DFT results

Q: What does r²SCAN+rVV10 give for Ga3 Na2 Sb3 (Pnma)?
A: The modulus of rigidity is 24.2 GPa, the Young's modulus of elasticity is 59.7 GPa, the Poisson ratio (ν) is 0.23, the density is 4.98 g/cc, the bulk modulus is 35.5 GPa and the elastic anisotropy (universal index) is 0.46.

Q: What does r²SCAN+rVV10 give for Ir1 Nb1 Se4 (Pmn21)?
A: The hole effective mass along [100] is 1.0 mₑ, the c-axis hole effective mass is 1.2 mₑ and the hole effective mass along the b axis is 7.9 mₑ.

Task: estimate the r²SCAN result for F13 Hf2 Li5 (C2/m).
Answer: hole effective mass along the b axis 1.5 mₑ, effective mass of holes in a direction inclined at 6° to [101] 28 mₑ and effective mass of holes in a direction inclined at 14° to [10−1] 44 mₑ

Task: estimate the r²SCAN result for Y2Cu3Zn (Fmmm).
Answer: resistivity–mean free path product along the worst axis 11.2 ×10⁻¹⁶ Ω m²

Q: What does r²SCAN shifted to the HSE06 gap give for F6 K1 Na2 Tl3 (C2/m)?
A: The direct absorption edge (α = 1 μm⁻¹) is 3.87 eV, the calculated absorption threshold measured from the band-gap energy is 0.19 eV, the direct absorption edge (α = 10 μm⁻¹) is 4.08 eV, the direct optical absorption coefficient α at λ = 589 nm is 0.00 per μm and the limiting efficiency of a 0.5-micrometre-thick solar cell based on the direct absorption spectrum is 0.1 %.

Q: What does r²SCAN give for LaCe2CuN4 (Cmcm)?
A: The mean La Bader volume is 19.9 Å³, the mean Ce Bader volume is 16.2 Å³, the mean Cu Bader volume is 11.1 Å³ and the mean N Bader volume is 14.2 Å³.

Task: estimate the r²SCAN result for Ni7SiAs2P2 (I4/mmm).
Answer: real part ε1 of the complex permittivity for 633 nm light -9.9 and imaginary dielectric function ε2(633 nm) 24

Task: estimate the r²SCAN+rVV10 result for K2ReBr6 (C2/m).
Answer: average electron effective mass 1.70 mₑ

Q: What does r²SCAN give for CuMgF5 (Immm)?
A: The energy above the ground-state hull is 80 meV/atom, the cohesive energy of the solid is 3.94 eV atom⁻¹ and the density is 3.61 g/cc.

Task: estimate the r²SCAN+rVV10 result for Na3 Te6 Ti2 V1 (C2/m).
Answer: EFG tensor eigenvalue Vzz for Ti 2.43 ×10²¹ V/m², ηQ(Ti) 0.58, absolute value of eQV_zz/h at the titanium nucleus 14.5 MHz, highest nuclear quadrupole resonance frequency of titanium 3.00 MHz, EFG tensor eigenvalue Vzz for V 3.03 ×10²¹ V/m² and ηQ(V) 0.16

Q: What does r²SCAN give for Hf6 O1 (R-3) (remark: metallic, and in good metals electrons carry most of the heat)?
A: The bulk/shear modulus ratio is 1.73, the longitudinal elastic wave velocity (vl) is 4.24 km/s, the shear wave velocity is 2.42 km/s, the average sound speed v_avg is 2.69 km/s, the Debye characteristic temperature is 298 K and the κL,min is 0.70 W m-1 K-1.

Q: What does r²SCAN give for Sc2Mn3Ge (Ama2)?
A: The resistivity–mean free path product along the worst axis is 201 ×10⁻¹⁶ Ω m².

Task: estimate the r²SCAN result for CuAl3 (Pnma).
Answer: interband imaginary permittivity ε″ at 3 eV 15 and interband imaginary permittivity ε″ at 5 eV 3.6

Q: What does r²SCAN give for Hf3Ni2RhAl3 (P-62m)?
A: The modulus of rigidity is 63.8 GPa, the Young's modulus of elasticity is 169 GPa, the Poisson ratio (ν) is 0.32, the density is 9.66 g/cc, the bulk modulus is 160 GPa and the elastic anisotropy (universal index) is 2.4.

Q: What does HSE06 give for C6H16Cu2N2O12 (P-1)?
A: The highest Cu on-site moment magnitude within atom-centered spheres is 0.75 Bohr magnetons.

Q: What does r²SCAN give for Au1 Hf1 Zr2 (P4mm)?
A: The DOS(EF) (with SOC) is 0.62 per eV per atom.

Task: estimate the r²SCAN result for ZrOsAs (P-62m).
Answer: zirconium 4d occupation number per atom 3.2, occupied Zr 4d band centre relative to EF -3.08 eV, osmium 5d occupation number per atom 7.1, occupied Os 5d band centre relative to EF -2.91 eV, arsenic 4s occupation number per atom 1.5 and occupied As 4s band centre relative to EF -12.96 eV

Task: estimate the r²SCAN result for B6 Nb2 Ta3 (Cmmm).
Answer: C44 251 GPa, C55 264 GPa and C66 212 GPa

Task: estimate the r²SCAN+rVV10 shifted to the HSE06 gap result for K1 P1 Zn1 (P-6m2).
Answer: ordinary refractive index at 589 nm 3.27 and nc(589 nm) 2.25

Q: What does HSE06 give for TiOCl3 (P21)?
A: The calculated direct gap Eg^dir is 3.72 eV and the calculated energy gap including spin-orbit interaction is 3.70 eV.

Q: What does HSE06 give for Ga5 O14 Y3 Zr1 (P321)?
A: The calculated direct gap Eg^dir is 5.53 eV and the calculated energy gap including spin-orbit interaction is 5.53 eV.

Task: estimate the HSE06 result for Au1 Ba2 Ga1 P1 (P21/m).
Answer: calculated energy gap including spin-orbit interaction 0.00 eV

Q: What does r²SCAN+rVV10 give for Cu2AlTe3 (Cc)?
A: The calculated energy gap including spin-orbit interaction is 0.00 eV.

Q: What does r²SCAN give for N4 Na2 Np1 Pa1 (P2/m)?
A: The effective electron mass in the b direction is 5.3 mₑ, the electron effective mass along an axis tilted 9 degrees from [10−1] is 12 mₑ and the electron effective mass along an axis tilted 8 degrees from [101] is 23 mₑ.

Task: estimate the r²SCAN+rVV10 result for Bi1 Pu2 S6 Tl3 (C2/m).
Answer: mean Bader charge on thallium atoms 0.60 e, mean Bader charge on bismuth atoms 1.36 e, mean Bader charge on plutonium atoms 1.81 e and mean Bader charge on sulfur atoms -1.13 e

Task: estimate the r²SCAN shifted to the HSE06 gap result for N4 Sm2 U1 (Pbam).
Answer: refractive index along the a axis at 589 nm 2.96, RI at 589 nm (along b) 2.98 and nc(589 nm) 2.92

Q: What does r²SCAN+rVV10 give for scandium(III) telluride (Sc2Te3) (Fdd2)?
A: The scandium 3d occupation number per atom is 1.7, the occupied Sc 3d band center relative to the valence band maximum is -2.30 eV, the tellurium 5s occupation number per atom is 1.8, the occupied Te 5s band center relative to the valence band maximum is -10.83 eV, the tellurium 5p occupation number per atom is 4.6 and the occupied Te 5p band center relative to the valence band maximum is -2.39 eV.

Q: What does r²SCAN give for Am1 O8 Th3 (R-3m)?
A: The spacing between the uppermost valence band and the next one of like spin is 0.14 eV.

Q: What does r²SCAN give for Er1 Rh3 Si2 (P6/mmm)?
A: The E_f is -1.08 eV atom⁻¹.

Q: What does r²SCAN give for Ga3 Hf4 Pd1 (Pmm2)?
A: The interband imaginary permittivity ε″ at 3 eV is 10 and the interband imaginary permittivity ε″ at 5 eV is 10.

Q: What does r²SCAN+rVV10 give for H1 Si1 (P-3m1)?
A: The V/N is 16.2 Å³/atom.
Experimentally, H1 Si1 (P-3m1) has a volume of 17.15 Å³/atom (diffraction).

Task: estimate the r²SCAN result for hcp nickel (P63/mmc).
Answer: on-site magnetic moment m_Ni 0.79 Bohr magnetons
In experiments on Ni (Fm-3m), the ordered moment is 0.6 μB (for Ni, reduced to saturation at 0 K).